Computed values

When MgCo2P (Pnma) is calculated with r²SCAN, the largest on-site spin moment (sphere-integrated) is 1.13 Bohr magnetons and the relative energy of the lowest-lying non-altermagnetic spin structure (lowest altermagnet taken as zero) is -2.3 meV per magnetic atom.
When SrCaRu2O8 (P-3m1) is calculated with r²SCAN, the largest on-site spin moment (sphere-integrated) is 0.78 Bohr magnetons.
When PaBrCl3 (C2/m) is calculated with r²SCAN+rVV10, the largest on-site spin moment (sphere-integrated) is 0.92 Bohr magnetons.
We ran r²SCAN+U on Ba3NiSb2O9 (P63/mmc) and found that its largest on-site spin moment (sphere-integrated) is 1.73 Bohr magnetons and its relative energy of the lowest-lying non-altermagnetic spin structure (lowest altermagnet taken as zero) is -9.0 meV per magnetic atom.
We ran r²SCAN+rVV10 on PbTcI6 (C2/m) and found that its largest on-site spin moment (sphere-integrated) is 2.27 Bohr magnetons.
We ran r²SCAN+U on Ca2CrNbO6 (P21/c) and found that its largest on-site spin moment (sphere-integrated) is 2.39 Bohr magnetons, its mean spin-splitting energy over the uppermost 1 eV of the occupied bands is 0.012 eV and its mean spin splitting ⟨ΔE_s⟩ of the empty bands (lowest 1 eV) is 0.020 eV.
When YMn6Ga6 (Imm2) is calculated with r²SCAN, the largest on-site spin moment (sphere-integrated) is 3.37 Bohr magnetons and the relative energy of the lowest-lying non-altermagnetic spin structure (lowest altermagnet taken as zero) is -54 meV per magnetic atom.
When Zr2Fe2Zn (Immm) is calculated with r²SCAN, the largest on-site spin moment (sphere-integrated) is 2.04 Bohr magnetons.
We ran r²SCAN on Sc8Ni2Zn (C2/m) and found that its largest on-site spin moment (sphere-integrated) is 0.39 Bohr magnetons.
When Ba4Ru3O10 (Cmce) is measured, the ordered moment is 1 μB (for Ru, roughly, the largest, on the Ru at the trimers' ends). We ran r²SCAN on Ba4Ru3O10 (Cmce) and found that its largest on-site spin moment (sphere-integrated) is 1.08 Bohr magnetons and its relative energy of the lowest-lying non-altermagnetic spin structure (lowest altermagnet taken as zero) is -72 meV per magnetic atom.
When Sc2CrB6 (Pbam) is calculated with r²SCAN, the largest on-site spin moment (sphere-integrated) is 1.59 Bohr magnetons and the relative energy of the lowest-lying non-altermagnetic spin structure (lowest altermagnet taken as zero) is -36 meV per magnetic atom.
When YFeNiGe2 (I-4m2) is calculated with r²SCAN, the largest on-site spin moment (sphere-integrated) is 2.39 Bohr magnetons.
We ran r²SCAN on VAu6Zn (P4/mmm) and found that its largest on-site spin moment (sphere-integrated) is 2.69 Bohr magnetons.
We ran r²SCAN+U+rVV10 on Cu2TiF8 (C2/m) and found that its largest on-site spin moment (sphere-integrated) is 0.79 Bohr magnetons.
We ran r²SCAN on Cs2KPdF6 (I4/mmm) and found that its largest on-site spin moment (sphere-integrated) is 0.61 Bohr magnetons.
When AcMnIO6 (P312) is calculated with r²SCAN, the largest on-site spin moment (sphere-integrated) is 4.18 Bohr magnetons.
When Y3CoSi3 (C2/m) is calculated with r²SCAN, the largest on-site spin moment (sphere-integrated) is 1.09 Bohr magnetons.
When MgMn2(BO3)2 (R-3) is calculated with r²SCAN+U, the largest on-site spin moment (sphere-integrated) is 4.16 Bohr magnetons.
When Ag2NiF4 (Pbam) is calculated with r²SCAN+U, the largest on-site spin moment (sphere-integrated) is 1.74 Bohr magnetons, the mean spin-splitting energy over the uppermost 1 eV of the occupied bands is 0.009 eV, the mean spin splitting ⟨ΔE_s⟩ of the empty bands (lowest 1 eV) is 0.005 eV and the relative energy of the lowest-lying non-altermagnetic spin structure (lowest altermagnet taken as zero) is 0.2 meV per magnetic atom.
When Sc6Co2Ag (Immm) is calculated with r²SCAN, the largest on-site spin moment (sphere-integrated) is 0.64 Bohr magnetons.
When GaRh3O6 (P2/m) is calculated with r²SCAN, the largest on-site spin moment (sphere-integrated) is 0.28 Bohr magnetons.
When BaFe2(PO4)2 (R-3) is measured, the ordered moment is 5 μB (for Fe, powder neutron diffraction). When BaFe2(PO4)2 (P3121) is calculated with r²SCAN+U, the largest on-site spin moment (sphere-integrated) is 3.31 Bohr magnetons, the mean spin-splitting energy over the uppermost 1 eV of the occupied bands is 0.004 eV, the mean spin splitting ⟨ΔE_s⟩ of the empty bands (lowest 1 eV) is 0.009 eV and the relative energy of the lowest-lying non-altermagnetic spin structure (lowest altermagnet taken as zero) is 0.0 meV per magnetic atom.
In the lab, Ba3LaRu2O9 (P63/mmc) shows an ordered moment of 1.4 μB (6-layer polytype, for Ru, 1.6 K, neutron powder diffraction). We ran r²SCAN on Ba3LaRu2O9 (P63/mmc) and found that its largest on-site spin moment (sphere-integrated) is 1.35 Bohr magnetons and its relative energy of the lowest-lying non-altermagnetic spin structure (lowest altermagnet taken as zero) is -109 meV per magnetic atom.
We ran r²SCAN+U on K3CdNp2O9 (P3m1) and found that its largest on-site spin moment (sphere-integrated) is 1.02 Bohr magnetons.